DFT results

With PBEsol, we obtain for Mo₂Ru₅Cu (Amm2, No. 38) a volume per atom of 13.6 Å³ per atom.

With rev-vdW-DF2, we obtain for MgTeMoO₆ (P2₁2₁2, No. 18) a volume per atom of 13.2 Å³ per atom. In experiments on it, the volume is 13.12 Å³/atom (296 K, diffraction).

Calculations on the (101̄1) facet of Ir₃Co₂ (R3̄m, No. 166) (4.6 Å film) with PET-OMat-S (machine-learned potential) yield a specific surface energy of 2.58 J/m2.

With PBEsol, we obtain for Li2SeO4 (P4122) a stiffness matrix element C44 of 66.16 GPa, a frequency of the highest optical mode at Γ in the computed cell of 789.4 1/cm, a Poisson's ratio (Hill) of 0.263, a polycrystalline longitudinal elastic wave velocity v_l of 6.118 km/s, a v_t (polycrystal) of 3.468 km/s and a Debye temperature from elastic constants of 537.3 K.

With HSE06+D3(BJ), we obtain for a Bi-on-Te substitution (site 4 of 4) in Ga₈Te₄SeS₃ (Pm, No. 6) (1 in 8) a theoretical energy of the lowest unoccupied state relative to the highest occupied state of 0.000 eV.

Calculations on HfZr₂Fe₆Al₃ (Immm, No. 71) with PBEsol yield a total magnetic moment per atom of 0.21 Bohr magnetons per atom.

With r2SCAN, we obtain for the (100) facet of ZrCoGe (P4/nmm, No. 129) (9.5 Å film) a ⟨d_NN⟩ of 2.444 Å, a geometric slab thickness excluding atomic radii of 7.975 Å and a closest atom–atom distance of 2.310 Å.

Calculations on Ni₂Sn₃ (P6₃/mmc, No. 194) with PET-OMat-S (machine-learned potential) yield a lowest zone-centre optic mode frequency (negative when imaginary) of 57.49 1/cm.

Calculations on a neutral vacant Pd site (site 3 of 4) in Nb₂VPd₉ (P4/mmm, No. 123) (24-atom cell, from the pure elements) with PET-OMat-S (machine-learned potential) yield an energy of formation of 2.17 eV.

Calculations on Sb substituting for As in Cu3AsTe4 (Pmn21) (1 in 4) with HSE06 yield a ΔE_sub of -0.22 eV.

Calculations on the (101̄0) facet of Cs₂SrMnBr₆ (P3̄m1, No. 164) (6.7 Å film) with PBEsol yield a total magnetic moment per atom of 0.50 Bohr magnetons per atom.

Calculations on CoCuSn₄ (P4/mmm, No. 123) with PBEsol+SOC yield a D(E) averaged from about 0.2 eV below to about 0.2 eV above E_F of 0.460 states/eV per atom.

With PET-OMat-S (machine-learned potential), we obtain for RuCo4InGa2 (I4/mmm) an arithmetic mean of the Voigt and Reuss shear moduli of 60.71 GPa, an isotropic Young's modulus in the Voigt–Reuss–Hill (VRH) scheme of 161.8 GPa, a frequency of the highest optical mode at Γ in the computed cell of 275.7 1/cm, a Poisson's ratio (Hill) of 0.332, a polycrystalline longitudinal elastic wave velocity v_l of 5.040 km/s and a v_t (polycrystal) of 2.526 km/s.

With r2SCAN, we obtain for a neutral vacant W site in W₄MoO₁₂ (I4/mmm, No. 139) (34-atom cell) (remark: doubtful) a total spin moment m_s of the cell of 4.04 μB.

With r2SCAN, we obtain for a neutral vacant Ti site in TiMnRhSn (F4̄3m, No. 216) (32-atom cell) (remark: doubtful: the moment doesn't fit the electron count, so bands are partly filled on this k-mesh) a total spin moment m_s of the cell of 21.26 μB and a maximum spin magnetic moment on a single atom of 3.416 μB.

Calculations on YNiP₂ (I4̄m2, No. 119) with r2SCAN yield a length of lattice vector a of 3.811 Å, a unit-cell edge length c of 9.127 Å, a ρ of 5.249 g/cm3, a ⟨d_NN⟩ of 2.396 Å and a closest atom–atom distance of 2.219 Å.

Calculations on IrRhZnAl (P4̄3m, No. 215) with r2SCAN yield a bulk modulus B_0 of 224 GPa.

With HSE06, we obtain for a neutral vacant Te site (5-fold site) in Hf₂InTe₄ (P2/m, No. 10) (28-atom cell, from the pure elements) (remark: doubtful: it includes the strain energy of another functional's geometry) an energy of formation of 2.29 eV.

Calculations on a Br-on-Te substitution (site 7 of 8) in MgCd₆HgTe₈ (Pm, No. 6) (1 in 16) with SG4 yield a theoretical maximum gap around the Fermi energy of 0.389 eV and a theoretical energy of the lowest unoccupied state relative to the highest occupied state of 0.000 eV.

With rVV10, we obtain for a sheet of TiNbSe (P4/nmm) (2 layers) a cleavage energy of 0.58 J/m2.

With PBEsol, we obtain for an In-on-Mg substitution in Mg₂GdAg (I4/mmm, No. 139) (1 in 16) a length of lattice vector a of 4.935 Å, a unit-cell edge length c of 7.025 Å, a mean dopant-site bond length (CN = 8) of 3.041 Å and a per-atom volume change ΔV/V_0 of 0.267 %.

With MACE-MPA-0 (machine-learned potential), we obtain for Y₃AuZn₂Ga₃ (P6̄2m, No. 189) a stiffness matrix element C44 of 53.16 GPa, a frequency of the highest optical mode at Γ in the computed cell of 176.3 1/cm, a Poisson's ratio (Hill) of 0.287, a polycrystalline longitudinal elastic wave velocity v_l of 4.282 km/s, a v_t (polycrystal) of 2.342 km/s and a Debye temperature from elastic constants of 283.9 K.

With HISS, we obtain for CoPS (Pmn2₁, No. 31) a theoretical maximum gap around the Fermi energy of 1.620 eV and a theoretical energy of the lowest unoccupied state relative to the highest occupied state of 1.620 eV. Measurements on CoPS (pyrite-type derivative, tetragonal) find a band gap of 0.4 eV (298 K).

With r2SCAN, we obtain for neutral antisite Ti on the Mo sublattice in Ti₂MoAu (P4/mmm, No. 123) (32-atom cell, from the pure elements) an energy of formation of 0.45 eV.